formula	space group	system	expt.	theory	V/N [A^3/atom]
MgRh2In	Fm-3m	-	-	HSE	16
Cs4NaLi3Se4	I-42m	-	-	GGA-PBEsol	29
ZrSe2	I-42d	-	-	GGA-PBEsol	31
NbNiPt	C2/c	-	-	PET-MAD-S 1.6 (machine-learned potential)	14
AsPS3	Pc	-	-	rVV10	24
PdSnSeS2	C2/m	-	-	r2SCAN+rVV10	24
Mg4SnGeO8	F-43m	-	-	rigid-ion Morse (force field)	11
FrAu2CuTe2	C2/m	-	-	GGA-PBEsol	33
Pd4Au	Immm	(010)-plane biaxial strain: +0.5%	-	HSE	15
SnGe6C	P3m1	ε_[0001] = +2.25%, uniaxial	-	GFN1-xTB (tight binding)	22
AuGa2AlSb4	C2/m	-	-	MACE-MPA-0 (machine-learned potential)	25
SrAuAs	P63/mmc	-	-	GGA-PBEsol	24
KAg3ZrSe4	P-43m	ε_[110] = +1.6%, uniaxial	-	PET-OMat-S (machine-learned potential)	31
KNaZn2Sb2	P-3m1	-	-	r²SCAN	28
Ba2IrO4	I4/mmm	(110)-plane biaxial strain: -1%	-	r²SCAN	15
CaAuAs	P-6m2	ε_[1-100] = +1.5%, uniaxial	-	PET-MAD-S 1.6 (machine-learned potential)	23
MoNb2TaC4	Pmm2	-	-	PET-OMat-S (machine-learned potential)	11
TaAg	P4/mmm	-	-	rMS-RPBEl	17
ZrPtSe2Te2	P3m1	ε_[11-20] = -0.75%, uniaxial	-	HSE06+D3(BJ)	23
Cd2Hg2S3Te	Pc	-	-	r2SCAN+D4	28
ZnHg4Se4Te	I-4m2	-	-	MACE-MPA-0 (machine-learned potential)	31
ZnSe (zinc selenide)	-	-	volume = 22.76 Å³/atom (diffraction)	r²SCAN	23
FeGeN2	P63/mmc	-	-	HSE	10
Mg2HgSn	Fm-3m	-	-	r2SCAN+D3(BJ)	22
TiVRhGa	F-43m	-	-	r2SCAN+D3(BJ)	14
HfPdZn2	P4/mmm	-	-	N12	16
Ga4BAs5	R3m	-	-	GGA-PBEsol	21
WCoCu	Imm2	-	-	PET-OMat-S (machine-learned potential)	13
Sn3N4 (tin nitride)	R-3m	-	-	r²SCAN	13
MgMoO4	Cmcm	-	MgMoO4 (C2/m): volume = 13.23 Å³/atom (293 K, diffraction)	r²SCAN	13
HfNb4Mo	Amm2	-	-	SevenNet-0 (machine-learned potential)	18
Pt3Ni2Ag	P4/mmm	-	-	PET-OMat-S (machine-learned potential)	14